{"compound": "rhombohedral Ag3SBr", "space_group": "R32", "method": "GGA-PBEsol", "volume [Å³ per atom]": 21.9}
{"compound": "HfSiC2", "space_group": "P3m1", "system": "+2% uniaxial strain along [0001]", "method": "GGA-PBEsol", "lattice constant a [Å]": 3.333, "lattice constant c [Å]": 5.424, "density [g/cm³]": 7.340, "mean distance to the nearest neighbour [Å]": 1.952, "shortest distance from Hf to its first shell of neighbours [Å]": 2.078, "longest distance from Hf to its first shell of neighbours [Å]": 2.242}
{"compound": "rhombohedral Gd4Ti3O12", "space_group": "R-3", "method": "PBE+U", "volume [Å³ per atom]": 11.8}
{"compound": "SiO2", "space_group": "Cc", "method": "vdW-DF-cx", "volume [Å³ per atom]": 13.5, "expt.": "volume = 14.74 Å³/atom (diffraction)"}
{"compound": "orthorhombic SnGe2O6", "space_group": "C222", "system": "on the lattice of SnSi2O6", "method": "HSE06@PBE", "calculated smallest direct gap [eV]": 4.719}
{"compound": "CoNi2Si6", "space_group": "Immm", "system": "-2.4% biaxial strain in the (001) plane, other dimensions held", "method": "LDA", "mean distance to the nearest neighbour [Å]": 2.255, "shortest distance from Ni to its first shell of neighbours [Å]": 2.259, "longest distance from Ni to its first shell of neighbours [Å]": 2.288}
{"compound": "hexagonal Os", "space_group": "P63/mmc", "system": "+1% biaxial strain in the (11-20) plane", "method": "LDA", "calculated band gap [eV]": 0.00, "expt.": "unstrained Os (P63/mmc): band gap = 0 eV (a metal, no gap)"}
{"compound": "L12 AuCu3", "space_group": "Pm-3m", "system": "at 8 GPa", "method": "PW91", "density of states within about 0.2 eV of the Fermi level [states/eV per atom]": 0.257}